| formula | space group | theory | volume per atom [Å^3/atom] | lab value |
|---|---|---|---|---|
| Ru8B7P | Amm2 | DFT-r2SCAN | 10.5 | - |
| calcium magnesium iridium germanide CaMg2Ir4Ge2 | I4/mmm | DFT-r2SCAN | 16.7 | - |
| Co3BeB4 | Pm | DFT-PBE | 7.6 | - |
| gamma-aluminium oxide hydroxide | Cmc2_1 | r2SCAN+rVV10 | 7.9 | volume 8.16 Å³/atom (diffraction) |
| cesium sodium rhodium arsenide CsNaRh4As4 | P4/mmm | DFT-r2SCAN | 21.6 | - |
| lutetium actinium chloride LuAcCl6 | Pmma | r2SCAN+rVV10 | 25.2 | - |
| Mn3Sn | P63/mmc | DFT-PBE | 14.3 | volume 15.77 Å³/atom (diffraction) |
| cesium nickel iodide CsNiI3 | P6_3/mmc | DFT-r2SCAN | 38.7 | volume 36.41 Å³/atom (100 K, diffraction) |
| potassium vanadium oxide KV2O4 | Pmmn | DFT-r2SCAN | 13.4 | - |
| intermetallic SmRhIn2 | Cmcm | DFT-PBE | 22.6 | volume 21.79 Å³/atom (diffraction) |
| (Se4S4)(Cl2)4 | I4 | r2SCAN+D4 | 32.0 | - |
| molybdenum chromium boride MoCrB4 | P-6m2 | DFT-r2SCAN | 8.8 | - |
| K4MnO3I2 | C2/m | DFT-r2SCAN | 31.1 | - |
| manganese oxide Mn5O6 | C2 | r2SCAN+U | 11.4 | - |
| LaCu3S3 | Cmcm | DFT-PBE | 18.2 | - |
| sodium mercury tin sulfide Na2HgSnS4 | Pc | DFT-r2SCAN | 27.3 | - |